DFT results

- Ba₂YInSe₅ (Cmc2₁, orthorhombic): r²SCAN+rVV10 average volume per atom 29.7 Å³/atom [lab value: volume 29.37 Å³/atom (153 K, diffraction)]
- Er2(SeO3)3 (P-1), (111) surface: r2SCAN γ_surf 0.37 J m⁻²
- La2MgAl3 (R-3m), (20-25) surface: r²SCAN+rVV10 γ_surf 1.27 J m⁻²
- YAP (YAlO₃): r²SCAN+rVV10 shear modulus 127 GPa, E-modulus 319 GPa
- Hg2SnSiP4 (I-4), interstitial N: r2SCAN (remark: with the framework broken) binding energy of a single interstitial N atom -1.12 eV
- Mn₂FeAl₃ (C2/m, monoclinic), nonmagnetic calculation: r2SCAN average volume per atom 12.1 Å³/atom
- Ta7S12 (C2/m): r²SCAN+rVV10 energy per unit area required to peel a layer from the bulk 27.1 meV Å⁻²
- MgNiGe(101) slab (Pnma, orthorhombic): r2SCAN r2SCAN energy change on adsorption of CH₄ without dissociation -0.09 eV
- K3Zn2F7 (I4/mmm), (001) surface: r2SCAN VBM depth below vacuum 5.64 eV
- CaCo₂Si₃ (I4/mmm, tetragonal): r2SCAN average volume per atom 15.0 Å³/atom
- Zr4CoPd (I422), (112) surface: r2SCAN γ_surf 1.82 J m⁻²
- Sc₃Te(041) slab (Cmcm, orthorhombic): r²SCAN+rVV10 γ_surf 1.18 J m⁻²
- La₆Ir₂Ag (P3̄1m, trigonal): r2SCAN calculated energy gap 0.00 eV
- TaFe₂B₂ (I4/mmm, tetragonal): r2SCAN shear modulus 154 GPa, E-modulus 381 GPa
- Ga₇AlBi₈ (F4̄3m, cubic): PBEsol bulk modulus B0 42 GPa
- Ir₄Zn₃Si (Im3̄m, cubic): r2SCAN mean E_vac for a set of vacancies 1.39 eV